First-principles data

MnLa$_{3}$O$_{6}$ in Cmc2$_{1}$
functional: r2SCAN+U
average volume per atom: 15.9 Å³ per atom

Y3O2F5 in Pnma
functional: DFT (r2SCAN)
m$_{e}$*: 0.85 m_e

RbTl3Cr2Cl9 in P-3m1
functional: r2SCAN+U+rVV10
number of electrons in occupied 4p states per Rb atom: 6.0
rubidium 4p band centre (filled states only, valence band top at zero): -10.91 eV
number of electrons in occupied 6s states per Tl atom: 2.0
thallium 6s band centre (filled states only, valence band top at zero): -4.84 eV
number of electrons in occupied 6p states per Tl atom: 0.7
number of electrons in occupied 3d states per Cr atom: 4.5

Mg2Rh5GeP2 in P4/mbm
functional: DFT (r2SCAN)
σ$_{abs}$/V for a small spherical nanoparticle in water at λ = 400–700 nm: 16 μm²/μm³
σ$_{abs}$/V for a small spherical nanoparticle in water at λ = 700–1350 nm: 5.7 μm²/μm³

Ga$_{2}$Cu$_{9}$Sr$_{3}$ in Immm
functional: DFT (r2SCAN)
average atomic basin volume of strontium from Bader analysis: 20.0 Å³
average atomic basin volume of copper from Bader analysis: 18.1 Å³
average atomic basin volume of gallium from Bader analysis: 19.1 Å³

CmCd$_{3}$P$_{3}$ in P6$_{3}$/mmc
functional: DFT (r2SCAN)
closest Cd–P contact distance: 2.46 angstrom
d$_{NN}$(Cm–P): 2.93 angstrom

CuZrMg$_{2}$ in P4mm
functional: DFT (r2SCAN)
average atomic basin volume of magnesium from Bader analysis: 12.4 Å³
average atomic basin volume of zirconium from Bader analysis: 26.9 Å³
average atomic basin volume of copper from Bader analysis: 26.1 Å³

NbFrS$_{3}$ in Pnma
functional: r2SCAN+rVV10
average Bader charge of Fr: 0.85 e
average Bader charge of Nb: 1.97 e
average Bader charge of S: -0.94 e

NiRb$_{3}$F$_{7}$ in P4/mbm
functional: r2SCAN+U
m*$_{DOS}$ (electrons): 33 m_e
conduction band effective density of states N$_{c}$ at 300 K: 4.8e+21 cm⁻³
energy distance from the lowest conduction band to the next: 0.00 eV
effective hole mass: 5.2 m_e
effective hole mass for density of states calculations: 21 m_e
effective valence band density of states (300 K): 2.5e+21 cm⁻³

Pt$_{2}$AsO$_{6}$ in P4$_{2}$/mnm
functional: DFT (r2SCAN)
Pt 5d PDOS at E$_{F}$ (states/eV/Pt atom): 0.34
As 4s PDOS at E$_{F}$ (states/eV/As atom): 0.13
As 4p PDOS at E$_{F}$ (states/eV/As atom): 0.034
O 2p PDOS at E$_{F}$ (states/eV/O atom): 0.062

K$_{2}$F$_{3}$ in Imma
functional: hybrid DFT (HSE06)
highest F on-site moment magnitude within atom-centered spheres: 0.48 μ_B

SrMn(SeO3)2 in P21/c
functional: r2SCAN+U
bulk/shear modulus ratio: 1.87
longitudinal sound velocity: 3.82 km/s
transverse sound velocity: 2.14 km/s
Debye-averaged speed of sound: 2.38 km/s
Debye temperature: 281 K
amorphous limit of the lattice thermal conductivity: 0.71 W/(m·K)

FrGaCr2O8 in P-3
functional: r2SCAN+U
formation enthalpy: -1.89 eV/atom

ZrBaN$_{2}$ in I-42d
functional: DFT (r2SCAN)
m$_{e}$*: 1.30 m_e

SiSe$_{2}$ in P-4m2
functional: r2SCAN+rVV10
ΔE(VB1–VB2): 1.61 eV

NiV$_{2}$Ge in P2$_{1}$/m
functional: DFT (r2SCAN)
maximum ρλ over the transport axes: 38.8 ×10⁻¹⁶ Ω m²

PtGdSbO$_{6}$ in P312
functional: r2SCAN shifted to the HSE06 gap
direct optical absorption onset E$_{onset}$ at 1 μm⁻¹: 4.35 eV
calculated onset energy in excess of the band gap E$_{g}$: 0.28 eV
direct optical absorption onset E$_{onset}$ at 10 μm⁻¹: 4.62 eV
coefficient of direct absorption for 589 nm light: 0.00 per μm
ideal solar cell efficiency η (thickness L = 0.5 μm, direct absorption): 0.0 %

Sn$_{2}$Pd$_{9}$Ba$_{3}$ in Immm
functional: DFT (r2SCAN)
lightness (L*): 76
color coordinate a*: 1
b* (CIELAB color): 2
CIE 1976 a,b chroma: 3

FeCo$_{2}$F$_{8}$ in Fmm2
functional: r2SCAN+U
average atomic basin volume of cobalt from Bader analysis: 8.2 Å³
average atomic basin volume of iron from Bader analysis: 7.4 Å³
average atomic basin volume of fluorine from Bader analysis: 12.0 Å³

Zn$_{2}$Pd$_{8}$As in Immm
functional: DFT (r2SCAN)
bare conduction-electron plasma energy E$_{p}$: 4.30 eV
smallest principal value of unscreened ħω_p: 3.99 eV
LSPR quality factor −ε′/ε″ (λ = 633 nm): 0.39
α$_{s}$ (opaque sample): 37 %
T$_{vis}$ of a 10 nm film: 25 %
hyperbolic bandwidth: 0.00 eV

GaNi$_{2}$Mg$_{3}$ in Fd-3m
functional: DFT (r2SCAN)
average volume per atom: 15.5 Å³ per atom
experimental value: volume = 15.80 Å³/atom (293 K, diffraction)

Ac2NSBr in C2/m
functional: r2SCAN+rVV10
formation enthalpy: -2.15 eV/atom

Sc2FeCo3 in R-3m
functional: DFT (r2SCAN)
magnetic moment at the Sc site: -0.48 μ_B
magnetic moment at the Fe site: 2.60 μ_B
magnetic moment at the Co site: 1.53 μ_B

In$_{13}$Mg$_{11}$ in Cmmm
functional: DFT (r2SCAN)
average atomic basin volume of magnesium from Bader analysis: 8.3 Å³
average atomic basin volume of indium from Bader analysis: 35.5 Å³

Y2CuSb in Amm2
functional: DFT (r2SCAN)
average volume per atom: 24.6 Å³ per atom

Bi$_{2}$SbTe$_{3}$ in P-3m1
functional: r2SCAN+rVV10
450 nm reflectance: 75 %
550 nm reflectance: 71 %
633 nm reflectance: 67 %
650 nm reflectance: 65 %

SnAl$_{3}$V$_{12}$ in Pmmm
functional: DFT (r2SCAN)
V 3d PDOS at E$_{F}$ (states/eV/V atom): 1.18
Al 3p PDOS at E$_{F}$ (states/eV/Al atom): 0.30
Sn 5s PDOS at E$_{F}$ (states/eV/Sn atom): 0.021
Sn 5p PDOS at E$_{F}$ (states/eV/Sn atom): 0.20

AgCu$_{2}$YP$_{2}$ in P-3m1
functional: DFT (r2SCAN)
imaginary dielectric function ε$_{2}$ (interband only) at 0.5 eV: 0.31
imaginary dielectric function ε$_{2}$ (interband only) at 0.75 eV: 4.8
imaginary dielectric function ε$_{2}$ (interband only) at 1 eV: 12
imaginary dielectric function ε$_{2}$ (interband only) at 1.25 eV: 14
imaginary dielectric function ε$_{2}$ (interband only) at 1.5 eV: 17
imaginary dielectric function ε$_{2}$ (interband only) at 2 eV: 18

PdLaSb$_{2}$ in P4/nmm
functional: r2SCAN+rVV10
formation enthalpy: -0.99 eV/atom

C$_{12}$H$_{10}$MnN$_{2}$O$_{6}$ in C2/c
functional: r2SCAN+rVV10
single-crystal elastic constant C46: 0.9 GPa

In$_{2}$ScY in Fm-3m
functional: DFT (r2SCAN)
Y 4d PDOS at E$_{F}$ (states/eV/Y atom): 0.43
Sc 3d PDOS at E$_{F}$ (states/eV/Sc atom): 0.63
In 5s PDOS at E$_{F}$ (states/eV/In atom): 0.041
In 5p PDOS at E$_{F}$ (states/eV/In atom): 0.13

Ir$_{2}$NbTaY in I-4m2
functional: DFT (r2SCAN)
electronic density of states N(E$_{F}$) with SO coupling: 0.66 per eV per atom
cohesion energy calculated with SO coupling: 6.83 eV/atom